First-principles data

## chalcopyrite copper gallium sulfide (space group I$\bar{4}$2d)
PET-OMat, Reuss's bound at 300 K, on a structure that the potential relaxed and DFT didn't results
bulk modulus: 76 GPa
expt.: bulk modulus 94 GPa (chalcopyrite)

## szomolnokite (FeSO$_4$·H$_2$O)
r2SCAN, Reuss's bound, as under hydrostatic pressure results
bulk modulus: 46 GPa
expt.: bulk modulus 45.2 GPa (high-pressure XRD)

## LiGaO2 (space group Pna21)
SCAN results
bulk modulus: 106 GPa

## tetragonal Br$_5$CsPb$_2$
optB86b-vdW results
bulk modulus: 18 GPa
expt.: bulk modulus 11.5 GPa (tetragonal layered, high-pressure diffraction)

## kalininite (zinc thiochromite)
AM05 results
bulk modulus: 93 GPa
expt.: bulk modulus 96 GPa (300 K, synchrotron powder XRD in a diamond anvil cell with helium)

## α-gallium nitride, using the r²SCAN-relaxed structure
RPA results
bulk modulus: 196 GPa
expt.: bulk modulus 188 GPa (hexagonal)

## cubic Laves phase HfV$_2$
PBE0 results
bulk modulus: 124 GPa
expt.: bulk modulus 117 GPa (sound velocity)

## gillespite (BaFeO$_{10}$Si$_4$)
r2SCAN, Reuss's bound, as under hydrostatic pressure results
bulk modulus: 84 GPa
expt.: bulk modulus 62 GPa (gillespite I (tetragonal), single crystal, isothermal, static compression)

## orthorhombic nickel monosilicide (space group Pnma)
BEEF-vdW results
bulk modulus: 161 GPa
expt.: bulk modulus 165 GPa (powder, 300 K, synchrotron X-ray diffraction in a diamond anvil cell)

## sanmartinite (zinc tungstate)
PBE, Reuss's bound, as under hydrostatic pressure results
bulk modulus: 122 GPa
expt.: bulk modulus 145 GPa (wolframite)

## α-Zr (space group P63/mmc)
RPBE results
bulk modulus: 89 GPa
expt.: bulk modulus 89.8 GPa

## rock-salt SrTe (space group Fm-3m)
revPBE+D3 results
bulk modulus: 36 GPa
expt.: bulk modulus 39.5 GPa (powder)

## skutterudite iridium triarsenide
vdW-DF-cx results
bulk modulus: 141 GPa
expt.: bulk modulus 150 GPa (skutterudite)

## galenobismutite (Bi$_2$PbS$_4$)
LDA results
bulk modulus: 61 GPa
expt.: bulk modulus 51 GPa (galenobismutite, single crystal, third-order Birch-Murnaghan fit to 20.9 GPa, X-ray diffraction under pressure)

## antifluorite Mg2Sn (space group Fm-3m)
optB86b-vdW results
bulk modulus: 43 GPa
expt.: bulk modulus 41 GPa

## CeS (space group Fm-3m)
revPBE+D3 results
bulk modulus: 96 GPa
expt.: bulk modulus 82 GPa (powder, isothermal, static compression)

## β-Ga2O3 (space group C2/m)
vdW-DF2 results
bulk modulus: 140 GPa
expt.: bulk modulus 185 GPa (β, 298 K, Voigt average of measured single-crystal stiffnesses)

## hcp terbium (space group P6$_3$/mmc)
vdW-DF2 results
bulk modulus: 40 GPa
expt.: bulk modulus 39 GPa (polycrystal, 298 K)

## barium-I
BLYP results
bulk modulus: 8 GPa
expt.: bulk modulus 10.3 GPa (bcc, 298 K, annealed)

## β-AgI (space group P63mc)
RPBE results
bulk modulus: 19 GPa
expt.: bulk modulus 23.84 GPa (wurtzite, 298 K, adiabatic, Hill average of measured single-crystal constants, ultrasonic pulse)

## AlB2-type ZrB2 (space group P6/mmm)
r2SCAN0 results
bulk modulus: 255 GPa
expt.: bulk modulus 218 GPa

## wolframite-type magnesium tungstate
r2SCAN+rVV10 results
bulk modulus: 155 GPa
expt.: bulk modulus 160 GPa (wolframite, powder, high-pressure x-ray diffraction)

## inverse spinel iron(II,III) oxide
BEEF-vdW results
bulk modulus: 162 GPa
expt.: bulk modulus 183 GPa (magnetite, static compression)

## hexagonal close-packed ruthenium
OFR2 results
bulk modulus: 344 GPa
expt.: bulk modulus 327 GPa (hcp)